DFT results

| Crystal | Symmetry | Case | Theory | Remark | Result | experiment |
|---|---|---|---|---|---|---|
| ordered CdS0.8Se0.2 | R-3m | (11-20) face, 7.7 Å thick | r2SCAN+D4 | - | electron affinity (EA) 4.73 eV | - |
| EuFe2P2 | I4/mmm | - | HSEsol | - | near-Fermi-level density of states (DOS, window half-width ≈ 0.2 eV) 0.333 states/eV per atom; DOS spin polarization near E_F 30.13 %; max. atomic spin moment m_s 6.866 μ_B | - |
| Ti3Ru2Sn3 | P-62m | - | MACE-MPA-0 (machine-learned potential) | - | ΔH_f -0.40 eV/atom | - |
| germanium monosulfide | - | 2D sheet | hybrid DFT (HSE06) | doubtful | electron affinity (EA) 3.80 eV | - |
| Ca4RhPd3 | P4/mmm | - | vdW-DF-cx | - | near-Fermi-level density of states (DOS, window half-width ≈ 0.4 eV) 0.406 states/eV per atom | - |
| Fe4CoAl | - | (110)-oriented film, approximately 8 Å thick, with In on the outermost Al sites | DFT (r2SCAN) | - | near-Fermi-level density of states (DOS, window half-width ≈ 0.2 eV) 0.559 states/eV per atom; DOS spin polarization near E_F -36.04 %; max. atomic spin moment m_s 2.983 μ_B | - |
| CdI2-type silicon disulfide | - | point defect Mg_Si, 6.25% Mg-doped | hybrid DFT (HSE06) | - | calculated largest energy gap near the Fermi level 1.988 eV; calculated occupied-unoccupied gap 0.000 eV | - |
| CsO3Cl | R3m | (11-20) face, 9.5 Å thick | r2SCAN+rVV10 | doubtful: it includes the strain energy of another functional's geometry | specific surface energy 0.27 J/m2 | - |
| ZrCuSi2 | P4/nmm | (1 0 0) face, 7.4 Å thick | DFT (PBEsol) | doubtful | near-Fermi-level density of states (DOS, window half-width ≈ 0.2 eV) 0.550 states/eV per atom | - |
| monoclinic yttrium niobate | - | point defect Pb_Y, site fraction 1/4 | hybrid DFT (HSE06) | - | calculated largest energy gap near the Fermi level 2.981 eV; calculated occupied-unoccupied gap 0.000 eV | YNbO4 (C2/c): optical gap = 4.4 eV (at an unstated temperature, from Tauc plots of transmittance, on a single crystal) |
| Co2NiCu | P3m1 | (11-20) face, 6.2 Å thick | hybrid DFT (HSE06) | - | magnetic moment 1.23 μ_B/atom | - |
| MgRuNiGa | F-43m | (1 1 0) face, 4.2 Å thick | optB86b-vdW | - | WF 3.94 eV | - |